DFT results

1. SnZnCu₂TeSe₃ (#8), free carriers (electrons): HSE06+SOC Seebeck coefficient at 600 K (doping 1e+18 per cm³) -367 μV/K, Seebeck coefficient at 600 K (doping 1e+19 per cm³) -205 μV/K, Seebeck coefficient at 600 K (doping 1e+20 per cm³) -95 μV/K
2. cubic LaAlO3 (Pm-3m): r²SCAN static dielectric constant 32.0 [experiment: LaAlO3 (perovskite, R-3c): static permittivity 26.4 (single crystal, capacitance)]
3. VAg₃S₄ (#31): r²SCAN (remark: signs depend on the cell's orientation) piezoelectric stress coefficient (e15) 0.14 C/m², piezoelectric stress coefficient (e24) 0.23 C/m², piezoelectric stress coefficient (e31) 0.30 C/m², piezoelectric stress coefficient (e32) 0.28 C/m², piezoelectric stress coefficient (e33) -0.36 C/m²
4. Ba2BN2Cl (I4132): r²SCAN (remark: without LO-TO splitting) highest zone-center phonon 1726 cm-1